First-principles data

Hf2VWMn4 (space group R-3m) by PET-OMat-S (machine-learned potential) (remark: without LO-TO splitting) -> maximum zone-center phonon frequency (no LO-TO splitting) 266 cm-1
NaCl-type cesium iodide by DFT-PBE (remark: without LO-TO splitting) -> maximum zone-center phonon frequency (no LO-TO splitting) 54 cm-1 [experimental value: CsI (Pm-3m): highest zone-centre phonon 63.71 cm⁻¹ (measured phonon dispersion)]
NiTi2 (space group Fm-3m) by DFT-PBE (remark: without LO-TO splitting) -> maximum zone-center phonon frequency (no LO-TO splitting) 248 cm-1
HfV3O8 (space group P2/m) by CHGNet 0.3.0 (machine-learned potential) (remark: without LO-TO splitting) -> maximum zone-center phonon frequency (no LO-TO splitting) 712 cm-1
AgCuCl2 (space group P3m1), +2.4% biaxial strain in the (0001) plane, other dimensions held by PET-OMat-S (machine-learned potential) (remark: without LO-TO splitting) -> maximum zone-center phonon frequency (no LO-TO splitting) 213 cm-1
L10 NiFe (space group P4/mmm) by DFT-PBE (remark: without LO-TO splitting) -> maximum zone-center phonon frequency (no LO-TO splitting) 286 cm-1
ordered Hf0.5Ti0.5Si2N4 (space group Pm) by PET-OMAD-S (machine-learned potential) (remark: without LO-TO splitting) -> maximum zone-center phonon frequency (no LO-TO splitting) 1036 cm-1
hafnium silicon selenide (HfSiSe) (space group P4/nmm), -2% biaxial strain in the (001) plane by DFT-PBEsol (remark: without LO-TO splitting) -> maximum zone-center phonon frequency (no LO-TO splitting) 357 cm-1
aluminum hydride (AlH3) (space group R-3c), +2% uniaxial strain along [0001] by DFT-PBE (remark: without LO-TO splitting) -> maximum zone-center phonon frequency (no LO-TO splitting) 1963 cm-1
AgAl3 (space group P4/mmm), -2% biaxial strain in the (001) plane by PET-OMAD-S (machine-learned potential) (remark: without LO-TO splitting) -> maximum zone-center phonon frequency (no LO-TO splitting) 296 cm-1
HfTiSn2S8 (space group C2/m) by MACE-MPA-0+D3(BJ) (machine-learned potential) (remark: without LO-TO splitting) -> maximum zone-center phonon frequency (no LO-TO splitting) 339 cm-1
wurtzite BeO (space group P63mc), -1.5% uniaxial strain along [0001] by DFT-PBEsol (remark: without LO-TO splitting) -> maximum zone-center phonon frequency (no LO-TO splitting) 877 cm-1 [experimental value: unstrained BeO (bromellite, P63mc): highest zone-centre phonon 1097 cm⁻¹ (Raman)]
MgAg2 (space group Fd-3m), on the lattice of MgCu2 by DFT-PBEsol (remark: without LO-TO splitting) -> maximum zone-center phonon frequency (no LO-TO splitting) 470 cm-1
paratellurite (tellurium dioxide), -1.2% uniaxial strain along [110] by DFT-PBEsol (remark: without LO-TO splitting) -> maximum zone-center phonon frequency (no LO-TO splitting) 727 cm-1 [experimental value: unstrained TeO2 (alpha-TeO2 tetragonal, P41212): highest zone-centre phonon 784 cm⁻¹ (single crystal, polarized Raman)]
Cd2TiO4 (space group Pbam) by SevenNet-l3i5 (machine-learned potential) (remark: without LO-TO splitting) -> maximum zone-center phonon frequency (no LO-TO splitting) 620 cm-1
LiPdGa2 (space group Fm-3m), at 5 GPa by DFT-r2SCAN (remark: without LO-TO splitting) -> maximum zone-center phonon frequency (no LO-TO splitting) 380 cm-1